Crystal; Symmetry; Case; measured; Theory; Remark; Result
trigonal magnesium plumbide; P-3m1; -; Mg2Pb (antifluorite, Fm-3m): density 5.1 g/cm³; r²SCAN; -; "density 5.626 g/cm3; mean nearest-neighbour distance 3.169 angstrom; unit-cell edge length a 3.419 angstrom; length of lattice vector c 7.458 angstrom; Mg-site bond length averaged over the 3 nearest neighbours 3.164 angstrom"
hexagonal NbTaP2; P-6m2; at 4 GPa; -; PBE; without LO-TO splitting; highest optical phonon frequency at Γ 405 cm-1
monoclinic Nb2ScYO8; P2; +1.5% biaxial strain in the (001) plane, other dimensions held; -; PBEsol; -; m_e* 2.70 m0
In2B4N5As; P3m1; -; -; PBE+D3(BJ); -; average volume per atom 11.5 A^3/atom
orthorhombic Pt3CoSi8; Cmmm; -; -; PBE; -; "density 7.810 g/cm3; mean nearest-neighbour distance 2.397 angstrom; unit-cell edge length a 8.063 angstrom; b-axis length 11.49 angstrom; length of lattice vector c 3.988 angstrom; Pt-site bond length averaged over the 8 nearest neighbours 2.504 angstrom"
cubic MoLaCdTlO6; F-43m; -; -; PBE0@PBE; -; calculated band gap 4.18 eV
Lu2InGaO6; P-6m2; -; -; PBE; -; directionally averaged hole effective mass (harmonic mean) 1.268 m0
rock-salt aluminium phosphide; Fm-3m; -; AlP (F-43m): zone-centre TO phonon 54.6 meV (300 K); PBEsol; without LO-TO splitting; highest optical phonon frequency at Γ 245 cm-1
orthorhombic GaIn2As3; Imm2; -; -; PET-OMat-S (machine-learned potential); -; average volume per atom 27.6 A^3/atom
hexagonal MoTaTe4; P-6m2; -; -; rev-vdW-DF2; -; "unit-cell edge length a 3.607 angstrom; length of lattice vector c 13.90 angstrom; density 8.351 g/cm3; mean nearest-neighbour distance 2.768 angstrom"
orthorhombic Al6Ru3Ti; Amm2; -; -; r²SCAN; -; "unit-cell edge length a 4.354 angstrom; b-axis length 4.352 angstrom; length of lattice vector c 14.87 angstrom; density 6.049 g/cm3; mean nearest-neighbour distance 2.567 angstrom; d_min(Al–first shell) 2.507 angstrom"
tetragonal AlCuNiCo; P4mm; -; -; LAK; -; "density of states N(E) averaged over approximately E_F ± 0.2 eV 0.639 states/eV per atom; near-E_F spin polarization -48.99 %; largest atomic spin magnetic moment 1.961 μ_B"
TaNbN2; C2; -3.6% uniaxial strain along [100]; -; PBE0@PBE; doubtful: the step to a band edge, which was taken from another method's bands, may not hold here; calculated band gap 1.66 eV
Al6N3AsP2; P31m; -; -; PET-OMat-S (machine-learned potential); -; average volume per atom 15.6 A^3/atom
rock-salt magnesium sulphide; Fm-3m; -; volume 17.61 Å³/atom (diffraction); PET-OMat-S (machine-learned potential); -; average volume per atom 17.8 A^3/atom
trigonal AlInN2; P3m1; -; -; PBEsol; doubtful; static dielectric constant 10.8
ZB gallium(III) arsenide; -; +1% biaxial strain in the (110) plane; unstrained GaAs (F-43m): band gap 1.43 eV (bulk); HSE06@PBE; -; calculated band gap 1.05 eV
cubic VSrO3; -; spins alternating (111) planes; -; PBEsol; -; "density 5.595 g/cm3; mean nearest-neighbour distance 2.064 angstrom"
L12 Ni3Pt; Pm-3m; -; -; PBE; -; average volume per atom 12.2 A^3/atom
monoclinic Pd3PtSi4; Pm; -; -; PBE; -; average volume per atom 15.1 A^3/atom
GaN; P-6m2; -; GaN (wurtzite, P63mc): band gap 3.4 eV (optical); HSE06; -; calculated smallest valence-to-conduction band gap at the same k-point 2.716 eV
filled skutterudite LaFe4As12; Im-3; -; saturation moment per atom 0.00353 μB (filled skutterudite); PBE; -; net magnetization 0.03 μB/atom
HfSSe; -; atomically thin sheet; -; LDA+SOC; -; ionization energy 5.70 eV
Sb2GaP2As; P3m1; on the lattice of In2GaP2As; -; PBE+D3(BJ); -; density of states N(E) averaged over approximately E_F ± 0.2 eV 0.485 states/eV per atom